Computed values

[PET-OMat-S (machine-learned potential)] ThNi5 (P6/mmm, #191) (remark: without LO-TO splitting): highest-frequency Γ mode without LO–TO splitting = 312 cm-1
[PBE+U] PbGeTi2O6 (P4/mmm, #123): harmonic average of the effective mass of holes over crystal directions = 0.436 m_0
[PBE] Lu2FeC4 (Ibam, #72): a-axis lattice constant = 7.416 Å, cell parameter along the b axis = 9.311 Å, c = 4.933 Å
[PBEsol] Fe2PtPd (P4/mmm, #123) (remark: without LO-TO splitting): highest-frequency Γ mode without LO–TO splitting = 248 cm-1
[r2SCAN] cuprostibite (Cu2Sb): atomic volume = 16 A^3/atom [experimental value: volume 16.28 Å³/atom (diffraction)]
[optB88-vdW] Hf2ZrS5Se (P3m1, #156), biaxially strained by +1.5% in the (0001) plane: theoretical direct band gap = 1.171 eV
[PBEsol] Co2Ni2BiAs3 (Pmm2), at 20 GPa: theoretical energy gap = 0.0 eV
[vdW-DF-cx] WReS4, sheet: WF = 4.4 eV
[PBE] B4AlSb5 (Imm2, #44): theoretical density = 5.505 g/cm³, mean nearest-neighbour (NN) spacing = 2.333 Å, a-axis lattice constant = 3.844 Å, cell parameter along the b axis = 19.44 Å, c = 5.482 Å, average distance from the B site to its 4 nearest neighbors = 2.319 Å
[LDA] ThGeSe (I4/mmm), on the lattice of ThGeTe: electronic density of states near the Fermi level (within about 0.2 eV) = 0.197 states/eV per atom
[EAM (force field)] FePtPdNi (Pmmm, #47), biaxially strained by -1.2% in the (010) plane: atomic volume = 13 A^3/atom
[PBE0@PBE] Zn2Cd4SeTe5 (Pmm2, #25), +2.4% biaxial strain parallel to (010), zero out-of-plane strain: theoretical direct band gap = 1.866 eV
[PBEsol] W3MoSi8 (C2/m, #12), biaxially strained by +1.5% in the (001) plane: electronic density of states near the Fermi level (within about 0.4 eV) = 0.131 states/eV per atom, ΔE vs. the undeformed cell = 9.588 meV per atom, average in-plane stress (σ_xx + σ_yy)/2 (tensile > 0) = 7.542 GPa
[RPBE] BaPbTi2O6 (P4/mmm): theoretical direct band gap = 1.965 eV
[HSE06@PBE] Al2PSb (P3m1, #156), -1.5% axial strain in the [11-20] direction: theoretical direct band gap = 0.865 eV
[PBE] Sc2GaN3 (P-3m1): atomic volume = 11 A^3/atom
[GFN1-xTB (tight binding)] Ga8P5As3 (Pm, #6): atomic volume = 23 A^3/atom
[MACE-MPA-0 (machine-learned potential)] Pb2ZrTiO6 (P4/mmm): elastic stiffness coefficient c44 = 70.61 GPa, ν (Hill average) = 0.295, aggregate compressional wave velocity V_P = 5.872 km/s, transverse elastic wave velocity in the polycrystal = 3.167 km/s, Debye temperature (elastic) = 439.9 K
[HSE06@PBE] NaLiNb2O6 (R3, #146), under an applied pressure of 4 GPa: theoretical direct band gap = 5.168 eV
[PBE] Mn2CoAgSb2 (R3m, #160): electronic density of states near the Fermi level (within about 0.2 eV) = 0.341 states/eV per atom, spin polarisation near the Fermi level = 69.90 %, max. atomic spin moment m_s = 3.838 μB
[GFN1-xTB (tight binding)] B1 AgCl, biaxially strained by -2% in the (111) plane: ΔE vs. the undeformed cell = 0.766 meV per atom, average in-plane stress (σ_xx + σ_yy)/2 (tensile > 0) = -0.278 GPa
[MACE-MPA-0 (machine-learned potential)] Co2Cu3 (R-3m), +1.5% biaxial strain in the (0001) plane: atomic volume = 12 A^3/atom
[LDA] Fe7Co (Im-3m, #229): electronic density of states near the Fermi level (within about 0.2 eV) = 0.927 states/eV per atom, spin polarisation near the Fermi level = 22.41 %, max. atomic spin moment m_s = 2.239 μB
[r2SCAN] Li3VO3 (Fmm2): max. atomic spin moment m_s = 1.500 μB
[PBE+rVV10L] BaSrHf2O6 (Pmm2, #25), biaxially strained by +2% in the (100) plane: theoretical energy gap = 3.5 eV
[AM05] HfZrGe2O8 (I-4, #82): theoretical direct band gap = 3.884 eV
[LDA] Pt3CoAl4 (R3): theoretical energy gap = 0.0 eV
[r2SCAN] PbMgS2 (I4/mcm): atomic volume = 22 A^3/atom
[LAK] Si3C2Sn (P3m1, #156), under an applied pressure of 6 GPa: theoretical energy gap = 0.0 eV
[PBE0] CdZnSc4O8 (F-43m, #216): theoretical direct band gap = 5.534 eV
[r²SCANh] Mg3ZnO4 (R-3m, #166): theoretical direct band gap = 4.788 eV
[PBE] Fe (I4/mmm, #139): atomic volume = 11 A^3/atom [experimental value: Fe (Im-3m): volume 11.64 Å³/atom (10 K, diffraction)]